[GGA-PBE] LaCo2Ga2 (P4/nmm): heat of formation = -0.37 eV per atom
[r2SCAN meta-GGA] Zr3C (P6322) (remark: doubtful: it includes the strain energy of another functional's geometry): heat of formation = -0.48 eV per atom
[r2SCAN meta-GGA] ordered Sn0.25Ge0.5Si0.25O2 (#12), ε_biax = -1% in the (001) plane: unit-cell parameter a = 8.694 Å, unit-cell parameter b = 5.793 Å, lattice constant c = 4.517 Å, ρ = 6.133 g/cm3, average nearest-neighbor distance ⟨dNN⟩ = 1.834 Å, shortest O nearest-neighbour distance = 1.763 Å
[MACE-MPA-0+D3(BJ) (machine-learned potential)] AuI (P63mc) (remark: without LO-TO splitting): highest phonon wavenumber at q = 0 (without LO–TO splitting) = 112 cm⁻¹
[GGA-PBEsol] ordered Mg0.5Zn0.5Se (#160): static dielectric constant ε0 = 8.9
[TPSS] Ga2AlSbAs2 (#119): atomic volume = 25.2 Å3/atom
[LAK] ordered Sn0.25Ge0.125Si0.625 (#8) (remark: doubtful: it includes the strain energy of another functional's geometry): heat of formation = 0.22 eV per atom
[PBE+D3] SbSBr (#62), ε_biax = +1% in the (010) plane: hole effective mass (harmonic mean over directions) = 0.733 m₀
[GGA-PBE] cubic SnP: atomic volume = 21.8 Å3/atom
[GW (G₀W₀@PBE)] ordered Ga0.5Sc0.5N (#115): computed smallest direct gap = 3.760 eV
[GGA-PBEsol] LuF3 (#164), at 8 GPa: softest optical mode frequency at q = 0 (negative if unstable) = 142.3 cm⁻¹, direction-averaged optical dielectric constant = 2.462, static refractive index n(0) averaged over directions = 1.569, linear birefringence (e-ray index minus o-ray index) = 0.010; vs experiment: LuF3 (Pnma) at ambient pressure: electronic permittivity 2.367 (along b, 295 K, polarized infrared reflectance), refractive index 1.525 (at 589 nm)
[GGA-PBEsol] ordered Sr2AsCl0.2Br0.8 (#166): hole effective mass (harmonic mean over directions) = 0.539 m₀
[MACE-MPA-0 (machine-learned potential)] Sr2MgB2O6 (#12), ε_biax = +0.75% in the (010) plane: atomic volume = 11.9 Å3/atom; vs experiment: unstrained Sr2MgB2O6 (C2/m): volume 11.35 Å³/atom (113 K, diffraction)
[r2SCAN meta-GGA] LaIrP (#109) (remark: without LO-TO splitting): highest phonon wavenumber at q = 0 (without LO–TO splitting) = 332 cm⁻¹
[MACE-MPA-0 (machine-learned potential)] rhombohedral BiAlO3 (R3c), +2% biaxial strain in the (0001) plane: strain energy per atom = 10.08 meV/atom, average in-plane stress (σxx + σyy)/2 (tensile > 0) = 6.677 GPa
[TPSS] TiSiO4 (#65): atomic volume = 9.3 Å3/atom